Sc3GaAl2N6 in Amm2 (-2.4% biaxial strain in the (100) plane) was studied in PET-OMat-S+D3(BJ) (machine-learned potential), where its V/N equals 11.4 Å3/atom. Within GGA-PBEsol, titanium nitride in P6<sub>3</sub>/mmc (under uniaxial strain of +2% in the [11-20] direction) is found to have a V/N of 9.7 Å3/atom. Experiment gives unstrained TiN (Fm-3m) a volume of 9.49 Å³/atom (diffraction). Within PET-MAD-S 1.6 (machine-learned potential), VMoN<sub>2</sub> (vanadium molybdenum nitride) in P6<sub>3</sub>/mmc (P-3m1 site ordering, fraction of unlike pairs = 25%) is found to have a V/N of 9.4 Å3/atom. Ca<sub>5</sub>Co<sub>3</sub>Ge<sub>4</sub>O<sub>16</sub> in P-1 was studied in PBE+U, where its V/N equals 13.6 Å3/atom.